Task: estimate the HISS+SOC result for In3AlP4 (I-42m) (-0.8% biaxial strain in the (100) plane).
Answer: computed E_g^dir 2.405 eV
When In3AlP4 (alloy, P63mc) is measured, the band gap is 2.05 eV (nanostructure, 300 K, cathodoluminescence).

Q: What does DFT-PBEsol give for Al2SbBi (I-42d)?
A: The mean atomic volume is 31 Å^3/atom.

Q: What does DFT-PBEsol give for trigonal Al5As5GaP (P3m1) (remark: doubtful)?
A: The total (electronic + ionic) dielectric constant is 12.

Task: estimate the DFT-r2SCAN result for orthorhombic TaW5 (Cmmm) (at 3 GPa).
Answer: maximum first-shell W–neighbour separation r_max 2.762 Å and volumetric strain -0.978 %

Q: What does LAK give for L10 FeNi (+1.5% biaxial strain parallel to (110)) (remark: doubtful)?
A: The average v_F is 4.563 10⁵ m/s.

Q: What does DFT-r2SCAN give for cubic F6InTa (Fm-3m)?
A: The mass per unit volume is 3.309 g/cc, the mean nearest-neighbour (NN) spacing is 2.016 Å and the unit cell dimension a is 9.369 Å.

Q: What does DFT-PBEsol give for BeHF (I212121) (-3% biaxial strain in the (100) plane, other dimensions held) (remark: without LO-TO splitting)?
A: The highest-frequency Γ mode without LO–TO splitting is 2002 cm^-1.

Task: estimate the DFT-PBEsol result for rhombohedral ordered RhAsSe0.25S0.75 (R3).
Answer: total (electronic + ionic) dielectric constant 24

Q: What does DFT-PBEsol give for rhombohedral Be3Cd2S3Se2 (R3m)?
A: The Debye temperature Θ_D from the average sound velocity is 333.8 K.

Task: estimate the PET-MAD-S 1.6 (machine-learned potential) result for orthorhombic Ag5P2PtY2 (Fmm2).
Answer: G_H 35.17 GPa, Young's modulus (Voigt–Reuss–Hill average) 92.15 GPa, maximum zone-centre phonon frequency ω_max of the modelled cell 328.4 cm^-1, energy relative to the composition-weighted average of YPt3P and YAg3P in their P4mm forms 19.83 meV/atom, ν (Hill average) 0.310 and speed of sound (longitudinal, polycrystalline) 3.919 km/s

Task: estimate the MACE-MPA-0 (machine-learned potential) result for rhombohedral S5Se3Sn3Zr (R3m).
Answer: lowest q = 0 optical phonon frequency ν_opt (minus sign if imaginary) 49.35 cm^-1

Task: estimate the DFT-r2SCAN result for ScIn2Al (P4/mmm).
Answer: intrinsic resistivity at 300 K 12 μΩ·cm